DFT results

r²SCAN+D3(BJ) gives Se₃Te₃TiZr₂ (P3m1) (at 3 GPa) a volume per atom of 25 Å3/atom.
rev-vdW-DF2 predicts that stibnite S₃Sb₂ has a volume per atom of 24 Å3/atom. Measurements on S3Sb2 (Pnma) find a volume of 24.22 Å³/atom (128 K, diffraction).